Calculated properties

Ga2InP2As (space group No. 25); PET-MAD-S 1.6 (machine-learned potential); formation enthalpy: -0.43 eV/atom
Mg4Zn3CdSe8 (space group C2); hybrid DFT (HSE06); formation enthalpy: -1.12 eV/atom
MgZrS2 (space group No. 194); DFT (PBEsol); formation enthalpy: -1.59 eV/atom
Sn2Cd3Se4Te (space group Imm2); DFT (r2SCAN); formation enthalpy: -0.44 eV/atom
CdTiVO4 (space group Cm); DFT (PBEsol) (remark: doubtful); formation enthalpy: -2.13 eV/atom
HfTi2P4 (space group No. 71); MACE-MPA-0 (machine-learned potential); formation enthalpy: -0.93 eV/atom
La2Te2HF (space group No. 187); DFT (r2SCAN); formation enthalpy: -2.27 eV/atom
Rb2CaMgAs2 (space group No. 115); PET-OMat-S+D3(BJ) (machine-learned potential); formation enthalpy: -0.75 eV/atom
In4Bi2Se9 (space group P-1); r2SCAN+D3(BJ); formation enthalpy: -0.59 eV/atom
Sr2Ge3Se8 (space group No. 12); PBEsol+D3 (remark: doubtful: it includes the strain energy of another functional's geometry); formation enthalpy: -0.63 eV/atom
In2Al4P3Sb3 (space group P3m1); PET-MAD-S 1.6 (machine-learned potential); formation enthalpy: -0.35 eV/atom
Cs2TlBr3 (space group Immm); mBEEF; formation enthalpy: -1.74 eV/atom
Mo2Se (space group No. 164); r2SCAN+rVV10; formation enthalpy: 0.23 eV/atom
CsAuHgSe2 (space group No. 67); MACE-MPA-0 (machine-learned potential); formation enthalpy: -0.56 eV/atom
Ag7Cu (space group Cmmm); PET-MAD-S 1.6 (machine-learned potential); formation enthalpy: 0.05 eV/atom
IrAl2 (space group Fm-3m); SCAN; formation enthalpy: -0.91 eV/atom
HgGa2SSe3 (space group No. 1); DFT (r2SCAN); formation enthalpy: -0.62 eV/atom
In3GaSb4 (space group No. 123); hybrid DFT (HSE06) (remark: doubtful: it includes the strain energy of another functional's geometry); formation enthalpy: 0.03 eV/atom
Ta3Cr3C2N4 (space group No. 156); hybrid DFT (HSE06) (remark: doubtful: it includes the strain energy of another functional's geometry); formation enthalpy: -0.53 eV/atom
MoSn2SSe5 (space group No. 156); DFT (LDA) (remark: doubtful: it includes the strain energy of another functional's geometry); formation enthalpy: -0.32 eV/atom
L12 FePd3; MACE-MPA-0 (machine-learned potential); formation enthalpy: -0.10 eV/atom; vs measured: formation enthalpy -63.99 kJ/mol, or -0.1658 eV/atom (high-temperature direct synthesis calorimetry)
Sr2CaTi3O9 (space group No. 6); DFT (LDA) (remark: doubtful: it includes the strain energy of another functional's geometry); formation enthalpy: -3.78 eV/atom
Hf2TiSe6 (space group C2/m); MS-PBEl (remark: doubtful: it includes the strain energy of another functional's geometry); formation enthalpy: -1.25 eV/atom
Ba2SrNb3O9 (space group No. 65); SCAN (remark: doubtful: it includes the strain energy of another functional's geometry); formation enthalpy: -3.07 eV/atom